Simulation summary

At the DFT-r2SCAN level, C₂CoLa (No. 76) shows a cell volume per atom of 13 Å³ per atom.

According to DFT (LDA), InY2Pd3 (P4/mmm) has a cell volume per atom of 19 Å³ per atom.

At the DFT-PBEsol level, CdS₅SeZn₅ (No. 156) shows a cell volume per atom of 21 Å³ per atom.

According to r2SCAN+SOC, C₃P₂Ta₅ (No. 166) has a cell volume per atom of 13 Å³ per atom.

At the DFT-PBEsol level, AgInSr₆ (No. 139) shows a cell volume per atom of 41 Å³ per atom.

According to DFT-PBEsol, tantalum nitride (TaN) (No. 194) has a cell volume per atom of 11 Å³ per atom. As measured, TaN (P6/mmm) has a volume of 11.31 Å³/atom (diffraction).

According to r2SCAN+SOC, AlSbSeZn (No. 160) has a cell volume per atom of 26 Å³ per atom.

At the DFT-r2SCAN level, ordered Cu₂ZnSi₀.₅Ge₀.₅Se₃Te (No. 6) shows a cell volume per atom of 23 Å³ per atom.

According to PET-OMat-S+D3(BJ) (machine-learned potential), C4H9NO4Se (Pc) (+0.8% biaxial strain in the (001) plane) has a cell volume per atom of 10 Å³ per atom.

According to PET-OMAD-S (machine-learned potential), La3YSc2O6 (C2/m) (-0.5% uniaxial strain along [001]) has a cell volume per atom of 20 Å³ per atom.

According to MACE-MPA-0 (machine-learned potential), CuPTe3 (P42/mnm) (-1.5% biaxial strain in the (001) plane) has a cell volume per atom of 29 Å³ per atom.

At the PET-OMAD-S+D3(BJ) (machine-learned potential) level, GeS₃Tl (No. 162) shows a cell volume per atom of 21 Å³ per atom.

According to PET-OMat-S (machine-learned potential), SnSe (I4/m) (at 1 GPa) has a cell volume per atom of 33 Å³ per atom. In experiments on SnSe (Fm-3m) at ambient pressure, the volume is 27.27 Å³/atom (diffraction).

At the PET-OMAD-S (machine-learned potential) level, LuRuZn₄ (No. 216) shows a cell volume per atom of 15 Å³ per atom.

According to PET-MAD-S 1.6+D3(BJ) (machine-learned potential), Bi2OS2 (P4/nmm) (-1.5% biaxial strain in the (001) plane) has a cell volume per atom of 21 Å³ per atom.

According to DFT-HSE06, HfZr3Pt4Pd8 (I4/mmm) has a cell volume per atom of 16 Å³ per atom.

At the DFT-HSE06 level, WMoN2 (P-6m2) shows a cell volume per atom of 10 Å³ per atom.

At the DFT-r2SCAN level, ordered GaAs₀.₂Sb₀.₈ (No. 82) (under biaxial strain of -0.75% in the (110) plane) shows a cell volume per atom of 27 Å³ per atom.

According to DFT-HSE06, Mo₅Ti₂ (No. 12) has a cell volume per atom of 15 Å³ per atom.

At the DFT-r2SCAN level, Na4TaNb3N8 (P-4) shows a cell volume per atom of 16 Å³ per atom.

According to rev-vdW-DF2, Hf3TiSe8 (R-3m) has a cell volume per atom of 25 Å³ per atom.

At the DFT-PBEsol level, CoNi₂Si₄ (No. 166) shows a cell volume per atom of 13 Å³ per atom.

According to SCAN+rVV10, In₃Pu (No. 221) (remark: not the ground state) has a cell volume per atom of 24 Å³ per atom.

At the DFT-PBEsol level, AgCo₄Sn₅ (No. 123) shows a cell volume per atom of 16 Å³ per atom.

At the DFT-r2SCAN level, LaO₆PtSb (No. 149) shows a cell volume per atom of 14 Å³ per atom.

According to SevenNet-0 (machine-learned potential), inverse Heusler AlCoMn₂ (No. 216) has a cell volume per atom of 12 Å³ per atom.

At the MACE-MPA-0 (machine-learned potential) level, ordered Mo₀.₅W₀.₅Co₂Ni (No. 65) (under biaxial strain of -2.4% in the (010) plane) shows a cell volume per atom of 11 Å³ per atom.

At the PBEsol+D3 level, delafossite CuGaO2 (R-3m) shows a cell volume per atom of 11 Å³ per atom. As measured, it has a volume of 11.32 Å³/atom (diffraction).

According to SevenNet-l3i5 (machine-learned potential), MgSe₃Zn₂ (No. 119) has a cell volume per atom of 25 Å³ per atom.

At the DFT-r2SCAN level, CaFeOS (No. 36) shows a cell volume per atom of 18 Å³ per atom. Experiment gives CaFeOS (P63mc) a volume of 17.29 Å³/atom (293 K, diffraction).

At the DFT-PBEsol level, Li₄Na₂O₆U (No. 164) shows a cell volume per atom of 13 Å³ per atom.

At the DFT-r2SCAN level, C₃LuSc₃ (No. 9) shows a cell volume per atom of 14 Å³ per atom.